{"compound": "Mo4Gd4O11", "space_group": "Pbam", "system": "element: O, face: (1 1 0)", "method": "r²SCAN+U", "surface oxygen vacancy formation energy [eV]": 4.50}
{"compound": "Pd3Mg9La", "space_group": "C2/m", "method": "r2SCAN", "volumetric mass density [g cm⁻³]": 4.24, "E_compound − E_competing phases [meV per atom]": 44, "atomization energy per atom [eV atom⁻¹]": 2.82, "DOS at EF [per eV per atom]": 0.49}
{"compound": "GaInHgS4", "space_group": "I-4", "method": "r²SCAN+rVV10", "net magnetization [μ_B/atom]": 0.00}
{"compound": "Sn2Mg6Ge", "space_group": "P-3m1", "method": "r2SCAN", "average volume per atom [Å³/atom]": 24.3}
{"compound": "Sc2SiTe", "space_group": "R-3m", "method": "r²SCAN+rVV10", "average volume per atom [Å³/atom]": 22.9}
{"compound": "Au4Ag", "space_group": "I4/m", "method": "r²SCAN+rVV10", "compression modulus [GPa]": 156}
{"compound": "MgAl2O4 spinel", "space_group": "Fd-3m", "method": "a hybrid's calculation of manganese's light (HSE06 ΔSCF on r²SCAN+U's structure, scaled to measurement)", "Mn²⁺ photoluminescence (PL) energy [eV]": 2.385}
{"compound": "Ge2Se3", "space_group": "P21/c", "method": "r²SCAN+rVV10", "compression modulus [GPa]": 23}
{"compound": "disodium ditelluride", "space_group": "P63/mmc", "method": "r²SCAN+rVV10", "formation enthalpy [eV atom⁻¹]": -0.83, "measured": "NaTe (phase not stated): formation enthalpy = -173.3 kJ/mol"}
{"compound": "MoO2Br2", "space_group": "Cc", "method": "r²SCAN+D4", "modulus of rigidity (G) [GPa]": 13, "modulus of elasticity in tension [GPa]": 34}
{"compound": "NaBiSe2", "space_group": "R-3m", "method": "r²SCAN+rVV10", "modulus of rigidity (G) [GPa]": 25, "modulus of elasticity in tension [GPa]": 63}
{"compound": "Ti7ZrBa16Se32", "space_group": "Cm", "method": "HSEsol", "net magnetization [μ_B/atom]": 0.00}